Simulation summary

NbTiC (space group P3m1) was studied in LDA+SOC, where its theoretical electronic band gap equals 0.00 eV. Within DFT (PBE), Cu (+0.75% (001) biaxial strain) is found to have a cell volume per atom of 12.0 Å³ per atom. In experiments on unstrained Cu (Fm-3m), the volume is 11.81 Å³/atom (diffraction). SnPdAuGa (space group P3m1) was studied in SevenNet-l3i5 (machine-learned potential), where its G_Hill equals 8.18 GPa, its E_VRH equals 23.76 GPa, its elastic stiffness coefficient c11 equals 86.63 GPa, its elastic stiffness coefficient c12 equals 79.78 GPa, its elastic stiffness coefficient c13 equals 79.11 GPa and its elastic stiffness coefficient c33 equals 125.4 GPa. Within DFT (PBE), ScP (space group Fm-3m) (constrained to the ScAs lattice) is found to have an electronic density of states near the Fermi level (within about 0.2 eV) of 0.126 states/eV per atom. marcasite-type FeSe2 (space group Pnnm) was studied in DFT-LDA, where its theoretical electronic band gap equals 0.28 eV. Measurements on FeSe2 (Pnnm) find a band gap of 1.0 eV (orthorhombic). Within DFT (PBE), ordered Si0.125Ge0.875 (space group P-43m) is found to have a cell volume per atom of 23.6 Å³ per atom. Cr (space group Im-3m) (at 8 GPa) was studied in DFT (PBE), where its bulk modulus B0 equals 292 GPa. Experimentally, Cr (Im-3m) at ambient pressure has a bulk modulus of 160 GPa (298 K). Within r2SCAN meta-GGA, δ-TiH2 (space group Fm-3m) is found to have an electronic density of states near the Fermi level (within about 0.2 eV) of 0.556 states/eV per atom and an average electron speed at the Fermi level of 1.972 10⁵ m/s. ZnSe was studied in optB88-vdW, where its formation energy from the elements equals -0.68 eV per atom. Experimentally, it has a formation enthalpy of -160 kJ/mol, or -0.85 eV/atom (298 K, thermochemical tables). Within r2SCAN meta-GGA, MoTiN (space group P3m1) is found to have a bulk modulus B0 of 247 GPa. B1 BaS was studied in PBE0@PBE, where its theoretical electronic band gap equals 3.73 eV. As measured, it has a band gap of 3.78 eV (rock salt, indirect). Within PBE+D3, cubic BAs (space group F-43m) (+0.75% biaxial strain in the (001) plane) is found to have an E(ε) − E(0) of 1.408 meV atom⁻¹ and an average in-plane normal stress (+ tensile, − compressive) of 2.214 GPa.